- SiIBr2 [C2/m], using the GeIBr2 cell parameters: TASK theoretical Eg 4.78 eV
- IrNiCu3Al5 [P4mm]: HSE theoretical Eg 0.00 eV
- Cd3Cu2O5 [Immm], using the Ca3Cu2O5 cell parameters: r²SCAN theoretical Eg 0.00 eV
- PbMg4S3Se2 [I4mm], on the lattice of PbCd4S3Se2: r²SCAN-L theoretical Eg 0.81 eV
- ordered TiSn0.5Si1.5C3 [P1]: optB88-vdW (remark: doubtful: the gap is so narrow that the bands may be crossed or inverted) theoretical Eg 0.06 eV
- Sr2PtAl [R3m], (0001)-plane biaxial strain: +2.4%: HSE theoretical Eg 0.00 eV
- BaSnHf2O6 [Pmm2]: HSE06@PBE theoretical Eg 4.21 eV
- RbCrSe2O8 [P-3], using the RbCrS2O8 cell parameters: GGA-PBEsol theoretical Eg 1.47 eV
- palmierite-type Sr3V2O8, uniaxial [1-100] strain of +1.5%, laterally clamped: HSE theoretical Eg 5.22 eV; vs experimental value: unstrained Sr3V2O8 (R-3m): band gap 3.45 eV (powder, 295 K, UV-visible diffuse reflectance)
- ordered Sr0.5Ca0.5PbTe2 [Imma], Imma-ordered, unlike-pair fraction 46%: GW (G₀W₀@PBEsol) theoretical Eg 2.40 eV
- Fe5Ir [Amm2], +0.75% shear, axes [100] and [001]: optB86b-vdW theoretical Eg 0.00 eV
- TiSi3O8 [P2/m], +1% biaxial strain in the (001) plane: revTPSS theoretical Eg 1.20 eV
- In3GaAl2As6 [Cm], -1.2% biaxial strain in the (001) plane: r²SCAN theoretical Eg 0.88 eV
- C8H32N4O16P4 [I-4], at 2 GPa: HSE06+D3(BJ) theoretical Eg 7.61 eV
- moganite (SiO2), uniaxial [100] strain of +3%, laterally clamped: HSE theoretical Eg 7.67 eV; vs experimental value: unstrained SiO2 (phase not stated): band gap 8.6 eV (bulk)
- NiPt3Te4 [Fmmm], (001)-plane biaxial strain: +2%: r²SCAN theoretical Eg 0.00 eV
- Cd5Zn2Se2Te5 [R3m], uniaxial [0001] strain of +0.8%: HSE theoretical Eg 1.03 eV
- ThNF [R-3m]: sX-LDA theoretical Eg 2.89 eV; vs experimental value: band gap 3.0 eV (approximate experimental value)
- Pb5ZnSTe5 [P3m1], using the Hg5ZnSTe5 cell parameters: HSE theoretical Eg 0.28 eV
- InGa6P7 [R3m]: PBEsol+D3 theoretical Eg 1.19 eV
- MgBAsO5 [P3_121]: GGA-PBEsol theoretical Eg 2.43 eV
- Sr2Cu2Al [R-3m]: DFT-LDA theoretical Eg 0.00 eV
- Fr3RbNa2BiAs [P3m1], on the lattice of Cs3RbNa2BiAs: HSE theoretical Eg 0.35 eV
- Li2PbNb2O7 [I4/mmm]: GW (G₀W₀@r²SCAN) theoretical Eg 2.95 eV